Ba2Na2O2S4U [P-1] | r²SCAN | volume per atom 23.4 Å³/atom [experiment: volume = 22.92 Å³/atom (100 K, diffraction)]
AgBaO9P3 [P-6c2], gap: G0W0 | the Bethe-Salpeter equation (on r2SCAN's bands) | BSE binding energy of the lowest singlet exciton 1.713 eV | offset above S_1 of the lowest singlet exciton that is not optically dark 1365 meV | singlet–triplet energy gap ΔE_ST 397.7 meV
mercury niobium oxide (HgNb2O6) [C2/m] | r²SCAN | high-frequency dielectric constant 4.80
potassium nickel selenide (K2NiSe2) [Immm] | r2SCAN+rVV10 | mass per unit volume 3.91 g/cm3 | energy relative to competing phases -10 meV per atom | crystal binding energy relative to isolated atoms 3.40 eV per atom
CdI2-type PdTe2 | r2SCAN+rVV10 | volume per atom 24.5 Å³/atom [experiment: volume = 23.90 Å³/atom (113 K, diffraction)]
Cl4IInSn2 [I4/mcm] | HSE | calculated smallest direct gap 2.56 eV
Tl5BiO4 [C2/m] | HSE06 with spin-orbit coupling | HSE06 band gap including spin–orbit coupling 0.12 eV | E_inv (HSE06, negative for inverted bands) 0.12 eV | topological energy gap from the HSE06 hybrid functional 0.00 eV
barium copper silicide (Ba4Cu3Si20) [Pm-3n], temperature: 300 | PET-OMat, anharmonic (SCPH), static frequency at 300 K, on a structure that the potential relaxed and DFT didn't | static ω(Γ) of the lowest optical branch at room temperature (SCPH, MLIP) 48 1/cm
Ir2Lu5Si2Te4 [Pm] | r²SCAN | magnetic moment 0.00 μB per atom
Ba3TeO6 [C2/c], temperature: 300 | r²SCAN | highest principal lattice thermal conductivity (LTC) at room temperature from an r2SCAN phonon BTE calculation 0.66 W/mK | κ_L (avg., isotopically pure, 300 K, r2SCAN-BTE) 0.60 W/mK | τ_4ph⁻¹/τ_tot⁻¹ for heat-carrying modes (r2SCAN-BTE, T = 300 K) 26 % | Λ at κ_cum/κ_L = 0.5 (r2SCAN phonon BTE, 300 K) 0.7 nm
O2Se [P21] | r2SCAN+rVV10 | ΔH_f -0.70 eV per atom [experiment: O2Se (P42/mbc): formation enthalpy = -225.35 kJ/mol (298 K)]
D022-Ga3Ti | phonons alone in r2SCAN, at 300 K | r2SCAN electron mean free path at room temperature 12.7 nm
AcKPo2 [P-3m1] | DD-RSH-CAM with spin-orbit coupling | calculated band gap 1.76 eV
lanthanum iridium silicide (LaIrSi2) [Cmcm] | r2SCAN+rVV10 | ΔH_f -1.01 eV per atom
iron nickel phosphide (FeNi2P2) [C2/m] | r²SCAN | volume per atom 12.2 Å³/atom
mercury tin chloride (Hg2SnCl6) [C2/m] | HSE | calculated band gap 3.30 eV
K2BrClF2 [Cmcm] | r2SCAN+rVV10 | mass per unit volume 2.13 g/cm3 | crystal binding energy relative to isolated atoms 3.03 eV per atom
lithium indium iodide (LiInI) [I4/mmm] | r²SCAN | ΔH_f -0.83 eV per atom
H4Na2O5Zr3 [R3m] | r2SCAN+rVV10 | magnetic moment 0.00 μB per atom
BiO8Sb2Y [C2] | r²SCAN | mass per unit volume 7.17 g/cm3 | energy relative to competing phases 58 meV per atom | crystal binding energy relative to isolated atoms 4.87 eV per atom
SnBrF3 [Cmc21] | rev-vdW-DF2 | magnetic moment 0.00 μB per atom
cesium bismuth bromide (Cs3Bi2Br9) [P-3m1] | r2SCAN+rVV10 | DOS effective mass of electrons m_de 0.43 m_0 | electron effective mass in the lightest direction 0.34 m_0 | effective electron mass m_n* in the direction of largest mass 0.74 m_0 | energy separation to the next conduction band at the CBM 0.79 eV | DOS effective mass m_d* for holes 3.32 m_0 | hole effective mass in the lightest direction 0.64 m_0
HS2Ta [P63/mmc], temperature: 300, bands: hse06, carriers: holes, doping: 19 | strained cells' levels (r2SCAN, without spin-orbit coupling) | valence-band deformation potential 1.4 eV
cesium sodium gallium arsenide (Cs2NaGaAs2) [Ibam] | r2SCAN+rVV10 | min. optical phonon freq. (Γ point) 49 1/cm | highest zone-centre phonon wavenumber with the longitudinal-optical (LO) correction 226 1/cm
Ta2O5 [C2/m] | HSE06+D3 | ΔH_f -2.86 eV per atom [experiment: Ta2O5 (phase not stated): formation enthalpy = -486 kcal/mol, or -3.011 eV/atom (298 K)]
NaO2Sb [C2/c] | r2SCAN with independent particles and HSE06's gap | ε_∞ (IPA) 4.16 | polarization anisotropy of the absorption onset 0.99 eV | photovoltaic efficiency limit for an absorber thickness of 500 nm 8.3 % | absorption coefficient at 589 nm 0.00 per μm
Y-Nb-Tc-Ru compound YNb4TcRu4 [R-3m] | anisotropic Eliashberg theory in PBEsol | superconducting transition temperature from anisotropic Eliashberg theory 14.3 K
CsBi(SO4)2 [R-3] | r2SCAN+rVV10 | ΔH_f -1.71 eV per atom
ArCl3Zr [P63/mmc] | r2SCAN+rVV10 | calculated band gap 0.00 eV
MgTl [R-3m] | PBEsol, at 300 K with vibrations | PBEsol volume at room temperature including vibrational effects 24.70 Å³/atom [experiment: MgTl (Pm-3m): volume = 23.88 Å³/atom (diffraction)]
zinc telluride (ZnTe) [P6422] | HSE | calculated band gap 1.33 eV [experiment: ZnTe (F-43m): band gap = 2.26 eV (298 K)]
ilmenite-type ZnGeO3 [R-3] | HSE | magnetic moment 0.00 μB per atom